DFT results

compound & symmetry & case & functional & remark & computed Eg [eV] & experiment \\
\hline
γ-triphosphorus pentanitride & #44 & - & LDA & - & 2.6 & P3N5 (amorphous): optical gap = 5.1 eV (film, approximate value) \\
InB2N2Sb & #156 & - & LDA & - & 0.0 & - \\
B2 MgSc & #221 & - & optB88-vdW & - & 0.0 & - \\
rutile germanium dioxide & #136 & - & GW (G₀W₀@PBE) & - & 2.7 & band gap = 4.68 eV (rutile, 10 K, optical absorption) \\
Na5LiS6 & #38 & biaxially strained by -1.5% in the (001) plane & r2SCAN & - & 1.0 & - \\
Ta2NbCo9 & #123 & +1.5% uniaxial deformation along [110], cell otherwise fixed & PBE & - & 0.0 & - \\
Na2AgBi3S6 & #12 & biaxially strained by -1% in the (001) plane & HSE06 & doubtful: the step to a band edge, which was taken from another method's bands, may not hold here & 1.6 & - \\
CdHgSe2 & P3m1 & - & rSCAN & doubtful: the gap is so narrow that the bands may be crossed or inverted & 0.1 & - \\
InGa2N3 & #186 & biaxially strained by -0.5% in the (0001) plane & HSE06@PBE & - & 1.5 & - \\
titanium arsenide & #225 & at the lattice parameters of ZrAs & r2SCAN & - & 0.0 & unstrained TiAs (P63/mmc): band gap = 0 eV (metallic, no gap) \\
hafnium silicate & #69 & - & PBE0@PBE & - & 6.7 & HfSiO4 (amorphous): band gap = 6.0 eV \\
Si2CGe & Cm & +1% biaxial strain in the (010) plane & rSCAN & - & 0.0 & - \\
Hf2TiO6 & #164 & under an applied pressure of 5 GPa & PBEsol & - & 1.9 & - \\
disilicon dinitride oxide & #36 & biaxially strained by +2% in the (100) plane & HSE06@PBE & - & 6.3 & - \\
marcasite-type iron diselenide & - & ε_[001] = +3%, uniaxial & PBE & doubtful & 0.5 & unstrained FeSe2 (Pnnm): band gap = 0.9 eV \\
Ga2B3As5 & R3m & - & optB88-vdW & - & 0.3 & - \\
Pt4Pb7Sb & R3 & - & revTPSS & - & 0.0 & - \\
ZrTiSi2 & #11 & +1% biaxial strain in (010), no Poisson relaxation & PBEsol & - & 0.0 & - \\
BiSb3Se6 & - & sheet & HSE06@PBE & - & 1.0 & - \\
CaZn3O4 & #121 & - & r2SCAN & - & 1.9 & - \\
Y2SiGeO7 & #8 & ε_[010] = -1%, uniaxial & PBEsol & - & 4.5 & - \\
GaAlB2N4 & Cm & - & LDA & - & 4.0 & - \\
Ge3Si3N8 & #174 & under an applied pressure of 10 GPa & HSEsol & - & 4.9 & - \\
ZrSi3C4 & #156 & - & PBEsol & - & 0.7 & - \\